DFT results

crystal  space group  system  experiment  theory  remark  theoretical VBM–CBM gap [eV]
LaO₄P  I4₁/a, #88  -  LaO4P (P21/c): band gap = 8.7 eV  DD-RSH-CAM  -  8.88
CuAgZnSiSTe3  P1  -0.8% biaxial strain in the (001) plane  -  DFT-PBEsol  -  0.29
CaZr2Ir2  I4/mmm  -  -  HISS  -  0.00
NiO  R-3m  -2% uniaxial strain along [1-100]  unstrained NiO (R-3m): band gap = 3.5 eV (4 K, optical reflectivity)  DFT-r2SCAN  -  2.35
HfO₄Si  I4₁/amd, #141  +1.5% uniaxial strain parallel to [001]  unstrained HfO4Si (amorphous): band gap = 6.0 eV  B3PW91  -  7.43
C₄TaTi₃  Cmmm, #65  -  -  WC  -  0.00
alpha-cristobalite SiO2  P41212  +1% biaxial strain in the (100) plane  unstrained SiO2 (phase not stated): band gap = 9.0 eV (indirect)  DFT-HSE06  -  7.37
ScHf3Ti2  P-62m  -  -  PBEsol+DMFT  -  0.00
zincblende MgS  -  -  -  AM05  -  3.44
CrIr₅  Cmmm, #65  cell parameters taken from CrCu₅  -  HSEsol  -  0.00
HfO₄Zr  Pc, #7  -0.5% biaxial strain parallel to (001)  -  DFT-PBEsol  -  3.97
MgO₆V₂  C2/m, #12  -  -  DFT-HSE06  doubtful: this method may have relaxed the cell to another structure than the given one  4.19